As measured, the (10-10) surface of GaN (P63mc) has an electron affinity of 4.06 eV ((10-10) face, scanning tunnelling spectroscopy in vacuum).
Task: estimate the PBE result for the wurtzite gallium mononitride (10-10) surface (t_film = 13.8 Å).
Answer: electron affinity 4.0 eV

Q: What does WC give for the (100) facet of bismuth triselenide (Bi2Se3) (Pnma, #62) (t_film = 17.5 Å)?
A: The electron affinity is 4.3 eV.

Q: What does HSE06 give for the ordered Cd0.5Zn0.5Se (010) surface (Cm, #8) (t_film = 8.3 Å)?
A: The electron affinity is 3.6 eV.

Task: estimate the PBE0+D3(BJ)-ATM result for the CaCdGeP2 (11-20) surface (P6_3mc, #186) (t_film = 7.9 Å) (remark: doubtful: the step to a band edge, which was taken from another method's bands, may not hold here).
Answer: electron affinity 4.3 eV

Task: estimate the PBEsol result for the (111) surface of Cs2HfCl6 (Fm-3m) (11.9 Å film).
Answer: electron affinity 2.6 eV

Task: estimate the r2SCAN result for the (001) facet of InBeN (indium beryllium nitride) (Cmce, #64) (t_film = 7.5 Å).
Answer: electron affinity 4.3 eV

Q: What does revPBE give for the B2Te5 (100) surface (I4/m, #87) (t_film = 11.5 Å)?
A: The electron affinity is 4.3 eV.

Task: estimate the HSE06@PBE result for the (11-20) surface of Zn2SSe (R3m) (4.0 Å film).
Answer: electron affinity 3.1 eV